Calculated properties

| crystal | space group | case | method | remark | result | measured |
|---|---|---|---|---|---|---|
| 1T-TiTe2 | - | - | r²SCAN+rVV10 | - | bulk modulus 31 GPa | bulk modulus 28.6 GPa (1T, CdI2-type trigonal, powder, high-pressure synchrotron XRD) |
| Sr16Al24O48Se3S | F-43m | - | hybrid DFT (HSE06) | - | calculated band gap 4.16 eV | - |
| γ-CoV2O6 | P-1 | - | r²SCAN+U | - | modulus of rigidity 55 GPa; modulus of elasticity 140 GPa | - |
| Hf5N2 | C2/c | (510) surface | DFT (r2SCAN) | - | E_surf 2.07 J/m² | - |
| Ga2GeTe | I-42d | - | HSE06 with spin-orbit coupling where it matters, averaged at 300 K, over all directions | - | direction-averaged hole mass from HSE06 0.31 m_0 | - |
| CuCoS4 | P2_1/c | (010) surface plane | DFT (r2SCAN) | - | hydrogen adsorption energy calculated with the r²SCAN functional 0.18 eV; sulfur adsorption energy calculated with the r²SCAN functional 0.68 eV; r2SCAN-calculated ΔΔE_ads(H − S) -0.50 eV | - |
| Sr3WO6 | P2_1/c | - | PBEsol, harmonic | - | lowest zone-centre optic phonon wavenumber calculated with PBEsol (negative when imaginary) 67 cm^-1; PBEsol maximum zone-center phonon frequency without the nonanalytic term 784 cm^-1; lowest cell-doubling zone-boundary phonon frequency from PBEsol (imaginary frequencies given as negative) -12 cm^-1; maximum lattice vibrational frequency at the PBEsol level 785 cm^-1 | - |
| Ta8Sn | R-3 | - | DFT (r2SCAN) | - | calculated band gap 0.00 eV | - |
| Na2PtSe2 | Cmc21 | - | HSE06+D3 | - | calculated band gap 1.85 eV | - |
| Sr2LaGaO5 | Ima2 | - | hybrid DFT (HSE06) | - | calculated band gap 5.22 eV | - |
| Cu8Ga7VO16 | C2/m | - | r²SCANh | - | formation energy -1.60 eV atom⁻¹ | - |
| Y6CoTe2 | Amm2 | elements: Co and Te | DFT (r2SCAN) | - | energy cost of the most favourable interchange of one cobalt atom and one tellurium atom 1.66 eV | - |
| Ce2Ni2Rh4B | I4/mmm | - | DFT (r2SCAN) | - | density 10.28 g/cm3; formation energy with respect to competing phases -32 meV/atom; cohesive energy per atom 5.73 eV atom⁻¹; DOS at E_F 0.38 per eV per atom | - |
| TcCd11As24 | C222 | - | r²SCANh | - | largest atom-resolved magnetic moment 2.20 μ_B; μ_0M 0.04 T | - |
| Cd2Ga2Se5 | P2_1 | (20-1) surface plane | r²SCAN+rVV10 | - | E_surf 0.51 J/m² | - |
| CaZn15V16O48 | P1 | - | r²SCAN+U | - | density 4.97 g/cm3; formation energy with respect to competing phases 39 meV/atom | - |
| Mo2Zn9Ga3 | P-3m1 | - | r²SCAN+rVV10 | - | modulus of rigidity 61 GPa; modulus of elasticity 156 GPa | - |
| MgRh3 | Imm2 | - | DFT (r2SCAN) | - | formation energy -0.27 eV atom⁻¹ | - |
| MoSi | P4/nmm | (110) surface | DFT (r2SCAN) | - | E_surf 2.21 J/m² | - |
| B3 MgSe | - | temperature: 300, carriers: electrons, doping: 19 | AMSET in r²SCAN | - | electron mobility at 300 K (AMSET) 198 cm² V⁻¹ s⁻¹; n-type Seebeck coefficient S (10¹⁹ cm⁻³, 300 K, AMSET) -129 uV/K; peak n-type thermoelectric power factor S²σ at 300 K from AMSET 4.3 μW/(cm K²) | - |
| Pd8Ag | I4/mmm | - | DFT (r2SCAN) | - | modulus of rigidity 52 GPa; modulus of elasticity 140 GPa | - |
| Ta2Nb3Mo2 | R-3m | (10-17) surface plane | DFT (r2SCAN) | - | WF 4.62 eV | - |
| Tl2Hf5N3 | R-3m | (0001) surface | DFT (r2SCAN) | - | E_surf 1.62 J/m² | - |
| GaAl7C32N16H32Br24 | C2 | - | r²SCAN+D4 | - | net magnetization 0.00 Bohr magnetons per atom | - |
| Ga8As7N | F-43m | - | r²SCAN+rVV10 | - | volume per atom 20.9 A^3/atom | - |
| Mg31MnO32 | Pm-3m | - | r²SCAN0 | - | calculated band gap 6.05 eV | - |
| BaSn3S4 | Cm | - | an optimally tuned hybrid (PBE-based, with a spin-orbit correction) | - | calculated E_g,dir − E_g,fund (OT hybrid functional) 0.03 eV | - |
| CuZn2InS4 | Pmn2_1 | - | hybrid DFT (HSE06) | - | calculated smallest direct gap 2.06 eV; calculated E_g (with SOC) 2.06 eV | - |
| Bi3Ta12MoO36 | P1 | - | DFT (r2SCAN) | the magnetic order is undecided | net magnetization 0.06 Bohr magnetons per atom | - |
| Li2CaHfF8 | I-4 | - | hybrid DFT (HSE06) | - | calculated smallest direct gap 9.52 eV | - |
| Zr6ON | R32 | H interstitial (H_i) | DFT (PBEsol) | - | binding energy (BE) of one additional H atom 0.85 eV; effective volume of one added hydrogen atom 0.7 Å3; total magnetic moment of the cell with one extra H atom relative to the pristine cell 0.00 μ_B | - |
| Sr9Sn3O2 | P-3m1 | - | r²SCAN+rVV10 | - | formation energy -1.36 eV atom⁻¹ | - |